Simulation summary

According to PET-OMat (a learned potential that was trained on PBE), at its own relaxed structure and not DFT's, BeSO4 (space group #82) has a V/N of 12.3 Å³ per atom. Experimentally, it has a volume of 11.59 Å³/atom (diffraction). According to revPBE+D3, Nb2AlC MAX phase (space group #194) has a V/N of 14.0 Å³ per atom. According to BLYP, CsLu7S11 (space group #64) has a V/N of 27.0 Å³ per atom. In the lab, it shows a volume of 25.13 Å³/atom (293 K, diffraction). According to vdW-DF3-opt2, K2FeGe3Se8 (space group #4) has a V/N of 27.9 Å³ per atom. Experimentally, it has a volume of 28.22 Å³/atom (153 K, diffraction). At the vdW-DF2 level, infinite-layer LaNiO2 shows a V/N of 14.3 Å³ per atom. At the revTPSS level, pyrite-type RuS2 shows a V/N of 14.8 Å³ per atom. Experimentally, it has a volume of 14.72 Å³/atom (diffraction). According to DFT-LDA, Na (space group Im-3m) has a V/N of 33.3 Å³ per atom. Experiment gives it a volume of 39.49 Å³/atom (293 K, diffraction). At the SCAN level, RuSe2 (space group Pa-3) shows a V/N of 17.5 Å³ per atom. In the lab, RuSe2 (Pa-3) shows a volume of 17.41 Å³/atom (diffraction). According to HSEsol, Cd4P2I3 (space group #61) has a V/N of 28.3 Å³ per atom. When Cd4P2I3 (Pbca) is measured, the volume is 28.83 Å³/atom (diffraction). According to DFT (PBEsol), Sb2O3 (space group Fd-3m) has a V/N of 16.9 Å³ per atom. In the lab, Sb2O3 (Fd-3m) shows a volume of 17.34 Å³/atom (diffraction). According to revPBE, CsSnI3 (space group #62) (remark: it relaxed far from the starting structure) has a V/N of 51.6 Å³ per atom. Experimentally, it has a volume of 43.59 Å³/atom (300 K, diffraction). According to revPBE+D3, cubic CaTiO3 has a V/N of 11.5 Å³ per atom. Measurements on CaTiO3 (Pnma) find a volume of 11.17 Å³/atom (diffraction). According to r2SCANh, SmPd2Al3 (space group #191) has a V/N of 17.7 Å³ per atom. When SmPd2Al3 (P6/mmm) is measured, the volume is 17.76 Å³/atom (diffraction). At the r2SCAN+D3 level, NdTe2 (space group #129) shows a V/N of 30.6 Å³ per atom. In experiments on it, the volume is 29.30 Å³/atom (diffraction). At the SCAN level, K3Mo10O30 (space group #12) shows a V/N of 14.1 Å³ per atom. Experimentally, it has a volume of 14.08 Å³/atom (diffraction). At the r2SCANh level, Rh2S3 (space group #60) shows a V/N of 15.6 Å³ per atom. In experiments on Rh2S3 (Pbcn), the volume is 15.54 Å³/atom (diffraction). According to revPBE+D3, SrCd2Sb2 (space group P-3m1) has a V/N of 29.3 Å³ per atom. Experiment gives SrCd2Sb2 (P-3m1) a volume of 30.04 Å³/atom (diffraction). According to PBE+D3, orthorhombic La4Ni3O10 (space group #64) has a V/N of 12.1 Å³ per atom. As measured, it has a volume of 12.16 Å³/atom (diffraction). At the PBE+D3 level, t-Na3SbS4 shows a V/N of 22.1 Å³ per atom. In the lab, it shows a volume of 23.39 Å³/atom (diffraction). According to SCAN, CsTa3O6(SeO3)2 (space group P-3m1) has a V/N of 15.7 Å³ per atom. Experiment gives it a volume of 15.47 Å³/atom (293 K, diffraction). According to MACE-MPA-0 (a learned potential that was trained on PBE), at its own relaxed structure and not DFT's, C14 LaOs2 has a V/N of 19.3 Å³ per atom. As measured, LaOs2 (Fd-3m) has a volume of 19.29 Å³/atom (diffraction). At the BLYP level, Sr(OH)2 (space group #62) shows a V/N of 12.9 Å³ per atom. At the HSEsol level, spinel CuRh2S4 (space group Fd-3m) shows a V/N of 16.3 Å³ per atom. In the lab, CuRh2S4 (Fd-3m) shows a volume of 16.76 Å³/atom (diffraction). According to r2SCAN0, rock-salt EuS has a V/N of 26.7 Å³ per atom. Experimentally, it has a volume of 26.58 Å³/atom (diffraction). According to PBE0, AlTi4N3 MAX phase has a V/N of 11.1 Å³ per atom. Experimentally, AlTi4N3 (P63/mmc) has a volume of 11.33 Å³/atom (diffraction). At the vdW-DF-cx level, α-Zn3P2 shows a V/N of 18.2 Å³ per atom. Experimentally, it has a volume of 18.59 Å³/atom (diffraction). At the MS2 level, B2 ScCu (space group #221) shows a V/N of 16.9 Å³ per atom. When it is measured, the volume is 17.26 Å³/atom (diffraction). At the MACE-MPA-0 (a learned potential that was trained on PBE), at its own relaxed structure and not DFT's level, hexagonal Pd2Ge shows a V/N of 15.5 Å³ per atom. According to optB88-vdW, tetragonal FeTe (space group #129) has a V/N of 22.9 Å³ per atom. Experiment gives FeTe (P63/mmc) a volume of 17.67 Å³/atom (diffraction). At the DFT (r2SCAN) level, vacancy-ordered double perovskite Rb2SnBr6 shows a V/N of 34.7 Å³ per atom. At the DFT (PBEsol) level, Na2CdGe2S6 (space group #9) shows a V/N of 23.9 Å³ per atom. Experimentally, Na2CdGe2S6 (Cc) has a volume of 23.99 Å³/atom (296 K, diffraction). According to r2SCAN0, B2 LaMg (space group #221) has a V/N of 31.7 Å³ per atom. In the lab, it shows a volume of 31.05 Å³/atom (diffraction).